DFT results

[r²SCAN] Ti₃ZnC₂ MAX phase: average volume per atom = 12.6 Å3/atom
[r²SCAN] TiS (P-6m2): average volume per atom = 14.8 Å3/atom; vs experimental value: TiS (R-3m): volume = 14.86 Å³/atom (diffraction)
[r²SCAN] tetragonal Ag1 Cu1 Sn1 Te4 Zn1 (I4̄): average volume per atom = 30.5 Å3/atom
[r²SCAN] La2Mn3IrSi4 (P-4m2): average volume per atom = 18.2 Å3/atom